| Crystal | Space group | System | Theory | Remark | Highest Γ-point phonon frequency [cm⁻¹] | expt. |
|---|---|---|---|---|---|---|
| A-type La₂O₃ | - | +1.2% [0001]/[112̄0] shear strain | DFT-PBEsol | without LO-TO splitting | 439 | unstrained La2O3 (P-3m1): highest zone-centre phonon = 408 cm⁻¹ (single crystal, Raman spectroscopy) |
| Ge₃SeTe₂ | P3m1, No. 156 | -1.2% (0001) biaxial strain | PET-OMat-S (machine-learned potential) | without LO-TO splitting | 203 | - |
| In₂NP | P3m1, No. 156 | P = 1 GPa | DFT-r2SCAN | without LO-TO splitting | 546 | - |
| RbCdBiBr₃Cl₃ | P1, No. 1 | - | DFT-HSE06 | without LO-TO splitting | 226 | - |